DFT results

* BiSbSeTe2 (No. 6), ultrathin sheet, 2 monolayers: rev-vdW-DF2 electron band mass 0.10 m₀
* TlInSe2 (No. 140), (101) surface plane, film thickness 5.1 Å: PBEsol computed electronic band gap 1.65 eV; vs experiment: bulk TlInSe2 (I4/mcm): band gap = 1.18 eV (300 K, optical absorption edge)
* Na6BiSbO8 (P2): PBE (remark: doubtful) mean clamped-ion dielectric constant 3.739, n_avg (long-wavelength limit, mean over directions) 1.934
* YAuO2 (No. 194), point defect H_O, -1.5% biaxial strain in the (0001) plane, 1/16 doping: PBE (remark: doubtful) total spin magnetic moment of the cell 0.337 μB, maximum local spin moment 0.031 μB